Calculations on LiBiO₂ (space group I4₁/amd) with PBE yield a calculated direct gap E_g,dir of 0.532 eV.
With PBEsol, we obtain for MgZnO₂ (space group P3m1) (+1.5% (0001) biaxial strain) a calculated direct gap E_g,dir of 1.232 eV. As measured, MgZnO2 (alloy, P63mc) has a band gap of 4.5 eV (film).